Computed values

We ran DFT (PBEsol) on tetragonal Y₃Te₂Se (I4/mmm) and found that its volume is 26.5 Å³/atom.
We ran DFT (LDA) on rhombohedral Tl₂SrBaI₆ (R3) and found that its volume is 44.8 Å³/atom.
We ran evGW0@r2SCAN on orthorhombic ZnLiRbS₂ (F222) and found that its calculated band gap is 4.49 eV.
We ran DFT (LDA) on tetragonal Cu₂NiIr (P4mm) (remark: doubtful: it includes the strain energy of another functional's geometry) and found that its formation energy is 0.08 eV/atom.
We ran DFT (r2SCAN) on tetragonal Cs₂GeBr₅I (I4mm) and found that its shear modulus (Hill average) is 6.17 GPa, its Young's modulus (Hill average) is 15.64 GPa, its elastic constant C11 is 20.18 GPa, its elastic constant C12 is 5.03 GPa, its elastic constant C13 is 8.71 GPa and its elastic constant C33 is 15.32 GPa.
We ran PBEsol+DMFT on orthorhombic W₂MnB₄ (Immm) and found that its largest lasting moment of a d shell in the paramagnet is 1.607 μB, its largest instantaneous moment of a d shell is 2.439 μB and its mass enhancement of the quasiparticles is 3.020.
When a neutral vacancy on the S sublattice (v_S) (site 1 of 3) in trigonal SnVS₃Te (P3m1) (vs. pure elements, 24 atoms/cell) is calculated with HSE06+D3(BJ) (remark: doubtful: it includes the strain energy of another functional's geometry), the formation energy is 3.37 eV.
We ran SCAN+rVV10 on a neutral vacancy on the As sublattice (V_As) in orthorhombic chromium diarsenide (Pnn2) (calculated in a cell of 36 atoms) (remark: doubtful: the moment doesn't fit the electron count, so bands are partly filled on this k-mesh) and found that its net spin moment of the cell is 0.858 μB and its largest spin moment on one atom is 2.985 μB.
We ran HISS on the (110) surface of Ti2MoSb (P4/mmm) (9.6 Å film) and found that its calculated band gap is 0.00 eV.
We ran DFT (PBEsol) on orthorhombic NaB₆C (Amm2) and found that its static dielectric constant is 7.7.
When cubic AlMnWMo (F4̄3m) is calculated with hybrid DFT (HSE06), the magnetic moment is 0.98 μB/atom.
We ran SG4 on the (112̄0) face of hexagonal NiAgS₂ (P6₃/mmc) (slab thickness = 6.6 Å) (remark: doubtful: it includes the strain energy of another functional's geometry) and found that its surface energy is 0.61 J/m2.
We ran DFT (PBEsol) on SrMgGaGe2 (I-4m2) and found that its lattice constant a is 4.309 Å, its lattice constant c is 11.83 Å, its density is 4.944 g/cm³, its mean distance to the nearest neighbour is 2.804 Å and its shortest distance between two atoms is 2.645 Å.
When the (010) face of monoclinic Al₅Cu₂Co₂Ir (C2/m) (slab thickness = 8.0 Å) is calculated with BLYP, the work function is 4.00 eV.
When monoclinic Ni₂MgO₄ (C2/m) is calculated with DFT (PBEsol), the lattice constant a is 10.01 Å, the lattice constant b is 5.804 Å and the lattice constant c is 5.807 Å.
When the (100) face of tetragonal CuAg₂SbSe₄ (I4̄2m) (slab thickness = 8.6 Å) is calculated with hybrid DFT (HSE06), the density of states within about 0.2 eV of the Fermi level is 0.448 states/eV per atom.
We ran DFT (r2SCAN) on the (010) surface of Zr2ZnAl (Amm2) (8.4 Å film) and found that its density of states within about 0.2 eV of the Fermi level is 1.036 states/eV per atom.
When Bi3SbO2S4 (Cm) is calculated with DFT (PBEsol), the formation energy is -0.67 eV/atom.
We ran DFT (PBEsol) on neutral antisite Co on the Mo sublattice (Co_Mo) (site 2 of 2) in hexagonal Co₃Rh₃Mo₂ (P6̄m2) (vs. pure elements, 24 atoms/cell) and found that its formation energy is 0.94 eV.
We ran MACE-MPA-0+D3(BJ) (machine-learned potential) on monoclinic HgMg₂O₃ (C2/m) and found that its bulk modulus is 130 GPa.
When hexagonal barium disilicide (P6/mmm) is calculated with DFT (r2SCAN), the lattice constant a is 4.118 Å, the lattice constant c is 5.116 Å, the density is 4.277 g/cm³, the mean distance to the nearest neighbour is 2.749 Å and the shortest distance between two atoms is 2.378 Å. Experiment gives BaSi2 (P6/mmm) a = 4.39, c = 4.83 Å (diffraction). Experiment gives BaSi2 (orthorhombic BaSi2 type, Pnma) a density of 3.68 g/cm³.
We ran DFT (PBEsol) on Zn on the Ca site (Zn_Ca) in cubic calcium fluoride (Fm3̄m) (1 out of 8) and found that its substitution energy is 5.53 eV.
We ran HSE06+D3(BJ) on an atomically thin sheet of monoclinic HfSSe (C2/m) (3-layer stack) and found that its calculated smallest direct gap is 1.505 eV and its hole mass (harmonic mean over directions) is 0.210 m_e.
When a neutral vacancy on the N sublattice (V_N) (next to 2 Al, 2 Ga and 2 Sc) in monoclinic AlGa₃Sc₂N₆ (P2/m) (calculated in a cell of 24 atoms) is calculated with DFT (r2SCAN), the mean outward shift of the defect site's first shell of neighbours is 0.019 Å and the largest shift of a host atom is 0.265 Å.
We ran PBEsol+DMFT on a (10-10) film of Zr3Mn3Ge2Si (about 11 Å thick (on the ordered crystal's own axes)) and found that its largest lasting moment of a d shell in the paramagnet is 2.901 μB and its largest instantaneous moment of a d shell is 3.226 μB.
We ran r2SCAN+D3(BJ) on triclinic WNb₆C₂N₅ (P1) and found that its density of states within about 0.4 eV of the Fermi level is 0.298 states/eV per atom.
When orthorhombic InGaMn (Amm2) is calculated with DFT (PBEsol), the magnetic moment is 0.56 μB/atom.
We ran hybrid DFT (HSE06) on neutral Cu at an interstitial site (Cuᵢ) in monoclinic VZrO₄ (P2/c) (vs. pure elements, 24 atoms/cell) (remark: doubtful: it includes the strain energy of another functional's geometry) and found that its formation energy is 2.99 eV.
We ran DFT (r2SCAN) on a neutral vacancy on the Hf sublattice (V_Hf) in trigonal Ni₂HfAs₂ (P3̄m1) (vs. pure elements, 30 atoms/cell) and found that its formation energy is 3.09 eV.
When C substituting for Si in Si (Ia-3) (1 in 64) is calculated with DFT (LDA) (remark: doubtful: it includes the strain energy of another functional's geometry), the substitution energy is 1.32 eV.
When neutral antisite Pt on the Pd sublattice (Pt_Pd) in cubic PdPtTiMg (F4̄3m) (vs. pure elements, 32 atoms/cell) is calculated with DFT (PBEsol), the formation energy is -0.39 eV.
We ran r2SCAN+SOC on neutral antisite In on the Ag sublattice (In_Ag) in rhombohedral AlInAg₂Sc₄ (R3̄m) (vs. pure elements, 32 atoms/cell) (remark: doubtful: it includes the strain energy of another functional's geometry) and found that its formation energy is -0.37 eV.